Simulation summary

## MoSb2O6 (#7)
r2SCAN+rVV10 results
cell volume per atom: 13.9 Å³ per atom
experimental value: MoSb2O6 (P-1): volume = 14.04 Å³/atom (diffraction)

## WMo2Te2O15 (#9)
r²SCAN results
cell volume per atom: 12.2 Å³ per atom